First-principles data

Calculations on SnReSSe3 (P3m1) with PBE+D3(BJ) yield a volume of 21.6 Å³ per atom.

Calculations on BiBO3 (bismuth orthoborate) (Pnma) (at 3 GPa) with PBEsol yield a volume of 11.3 Å³ per atom. As measured, BiBO3 (P21/c) at ambient pressure has a volume of 13.07 Å³/atom (diffraction).

Calculations on K2TaCl6 (potassium hexachlorotantalate(IV)) (Fm-3m) (at 0.5 GPa) with PBEsol yield a volume of 25.2 Å³ per atom. As measured, K2TaCl6 (Fm-3m) at ambient pressure has a volume of 27.72 Å³/atom (293 K, diffraction).

With LDA, we obtain for Mg3Cd4HgSe8 (Pm) (-1% biaxial strain in the (010) plane) a volume of 26.2 Å³ per atom.

With PBE, we obtain for Mg3CO (Cmme) (at 4 GPa) a volume of 13.5 Å³ per atom.

With PBEsol, we obtain for GaPb (C2/m) a volume of 24.1 Å³ per atom.

With LDA, we obtain for ordered Zr0.25Ti0.75O2 (P-4m2) a volume of 11.7 Å³ per atom.

Calculations on DyNi4Sn (P6/mmm) with PBE yield a volume of 15.4 Å³ per atom.

With PBEsol, we obtain for CuInTe2 (copper indium telluride) (R3m) (+0.8% biaxial strain in the (0001) plane) a volume of 29.6 Å³ per atom. When unstrained CuInTe2 (I-42d) is measured, the volume is 29.33 Å³/atom (diffraction).

Calculations on ZrNbO4 (P4/mmm) (+2.4% uniaxial strain along [001]) with PET-OMat-S (machine-learned potential) yield a volume of 11.1 Å³ per atom.

With PET-MAD-S 1.6 (machine-learned potential), we obtain for Ga2AlPSb2 (P3m1) (+0.75% biaxial strain in the (0001) plane) a volume of 26.5 Å³ per atom.

With r2SCAN+D3(BJ)-ATM, we obtain for PdAu4Cu3Sn4 (C2/m) (at 6 GPa) a volume of 17.2 Å³ per atom.

Calculations on ordered GaSb0.5As0.5 (P3m1) with PBE yield a volume of 26.9 Å³ per atom.

With Stillinger-Weber (force field), we obtain for Hg4SSe2Te (Cm) a volume of 28.6 Å³ per atom.

Calculations on SnPbSi6 (P-42m) with MACE-MPA-0 (machine-learned potential) yield a volume of 24.5 Å³ per atom.

Calculations on GaAl3P3As (R3m) (+3% uniaxial strain along [0001]) with MACE-MPA-0+D3(BJ) (machine-learned potential) yield a volume of 21.1 Å³ per atom.

With SevenNet-0 (machine-learned potential), we obtain for Ag3Co3Sn2 (P4mm) a volume of 16.4 Å³ per atom.

With PET-MAD-S 1.6 (machine-learned potential), we obtain for ordered Sn0.5Ge0.5C (Cm) (+1% biaxial strain in the (001) plane) a volume of 14.1 Å³ per atom.

With PBEsol, we obtain for V6O7F5 (Amm2) (Amm2 order with 60% unlike pairs) a volume of 10.5 Å³ per atom.

Calculations on TiSi2O6 (C2) with MACE-MPA-0 (machine-learned potential) yield a volume of 15.2 Å³ per atom.

With rev-vdW-DF2, we obtain for BaSr2Nb3O9 (P4/mmm) (-2.25% biaxial strain in the (001) plane) a volume of 13.2 Å³ per atom.

Calculations on ScBi2FeO6 (R3) with PBEsol (remark: not the ground state) yield a volume of 12.9 Å³ per atom.

With PBE, we obtain for TaInO2 (P-6m2) a volume of 14.4 Å³ per atom.

Calculations on MoWP2I2 (P-6m2) (at 1 GPa) with PBE+D3(BJ) yield a volume of 19.7 Å³ per atom.

Calculations on TiMoSeS (P3m1) with PBEsol yield a volume of 15.2 Å³ per atom.

Calculations on Pb2TeS (P4/mmm) with PBE yield a volume of 27.8 Å³ per atom.

Calculations on InAlAsP (Pmm2) (-3% biaxial strain in the (001) plane) with PET-MAD-S 1.6 (machine-learned potential) yield a volume of 23.5 Å³ per atom.

Calculations on zinc-blende InSb (F-43m) with LDA yield a volume of 34.0 Å³ per atom. When it is measured, the volume is 33.98 Å³/atom (diffraction).

Calculations on Ge2BiSb3Te8 (R3m) (-1% biaxial strain in the (0001) plane) with PBE yield a volume of 30.8 Å³ per atom.

With PBE, we obtain for TaW5N6 (Pm) (+1.6% biaxial strain in the (001) plane) a volume of 10.7 Å³ per atom.

Calculations on ordered Sn0.2Si0.8C (R3m) (+3% uniaxial strain along [11-20]) with PBEsol yield a volume of 11.6 Å³ per atom.

Calculations on B2 YZn with r2SCAN yield a volume of 22.7 Å³ per atom. Measurements on it find a volume of 22.90 Å³/atom (diffraction).